crystal & symmetry & case & theory & atomic volume [Å³ per atom] & experiment \\
\hline
Ca2 O6 Pb1 Ti1 & P4/mmm & - & MACE-MPA-0 (machine-learned potential) & 13.5 & - \\
Cd1 Hg1 S2 & R3m & - & MACE-MPA-0 (machine-learned potential) & 26.7 & - \\
O6 Si2 Sn1 & C2 & - & PBE & 14.9 & - \\
ω-Ti & - & at 4 GPa & GFN1-xTB (tight binding) & 17.8 & Ti (P63/mmc) at ambient pressure: volume 17.64 Å³/atom (diffraction) \\
Zn2SSe & P3m1 & - & Stillinger-Weber (force field) & 21.3 & - \\
Fe1 Mn1 Pt2 & I$\bar{4}$m2 & - & PBE & 14.4 & - \\
Cd2Zn3SeTe4 & R3m & at 2 GPa & r2SCAN & 28.8 & - \\
Mg2 O4 Si1 & Pbam & - & PBE+D3 & 9.0 & Mg2 O4 Si1 (Pnma): volume 10.34 Å³/atom (diffraction) \\
Cd1 Cl8 Cu6 & Fm$\bar{3}$m & - & PBE & 18.5 & - \\
Ge1 Pt3 & C2/m & at 6 GPa & PBE & 15.3 & - \\
Ge5 Si1 Sn2 & R3m & - & GFN1-xTB (tight binding) & 26.0 & - \\
Au1 Cu2 In1 & F$\bar{4}$3m & - & PBEsol & 15.3 & - \\
B1 Co1 & Pnma & - & CHGNet 0.3.0 (machine-learned potential) & 7.8 & volume 7.86 Å³/atom (diffraction) \\
Mg1 O2 Zn1 & R3m & at 6 GPa & PBEsol & 11.4 & - \\
Pt1 Si4 Ti3 & Pm & (010) in-plane biaxial strain of +1.5% & PET-OMAD-S (machine-learned potential) & 14.7 & - \\
WMoTe4 & P-6m2 & - & PBEsol+D3(BJ) & 22.8 & - \\
Ga5 In1 N6 & P3m1 & - & PBEsol & 12.0 & - \\
β-BeO & - & (001) in-plane biaxial strain of -1% & r2SCAN & 7.0 & unstrained BeO (P42/mnm): volume 6.97 Å³/atom (diffraction) \\
normal spinel MgIn$_{2}$O$_{4}$ & - & - & MACE-MPA-0 (machine-learned potential) & 13.2 & - \\
N3 Ti2 W1 & P$\bar{3}$m1 & - & MACE-MPA-0 (machine-learned potential) & 9.8 & - \\
W3MoO12 & Pmm2 & -1.5% biaxial strain in the (001) plane & PBEsol & 13.7 & - \\
N2 V1 W1 & Pmm2 & at 2.5 GPa & PBEsol & 9.2 & - \\
WO3 & P-421m & +1.5% uniaxial strain along [110] & PBEsol & 14.0 & unstrained WO3 (P21/c): volume 13.24 Å³/atom (diffraction) \\
As1 Ga1 In1 P1 & Cm & (010) in-plane biaxial strain of -3% & PET-OMat-S (machine-learned potential) & 24.2 & - \\